Computed values

With r²SCAN, we obtain for YbVO₄ (I4₁/amd, No. 141) a bulk modulus of 146 GPa. When it is measured, the bulk modulus is 141 GPa (powder, high-pressure X-ray diffraction in methanol-ethanol).
With r²SCAN, we obtain for Hf₂CuGa₃ (R-3m, No. 166) a permittivity at 633 nm (ε1) of 3.4 and a permittivity at 633 nm (ε2) of 19.